[DFT (LDA)] sylvite (potassium chloride): hole effective mass (harmonic mean over directions) = 1.348 m₀, polycrystalline shear modulus in the Voigt-Reuss-Hill approximation = 11.78 GPa, modulus of elasticity (Hill average) = 30.46 GPa, elastic modulus C11 = 59.83 GPa, elastic modulus C12 = 6.80 GPa; vs expt.: shear modulus = 9.51 GPa (isotropic average of measured elastic constants), Young's modulus = 24.1 GPa, C11 = 40.69 GPa (cubic, single crystal, 298 K), C12 = 6.9 GPa (295 K)
[DFT (r2SCAN)] Cs3Ag2Br (P4/mmm): hole effective mass (harmonic mean over directions) = 0.215 m₀
[HLE17] Ag3TaSSe3 (R3m, #160): hole effective mass (harmonic mean over directions) = 0.933 m₀
[mTASK] titanium orthosilicate (TiSiO4) (I-4m2, #119) (remark: doubtful): hole effective mass (harmonic mean over directions) = 1.676 m₀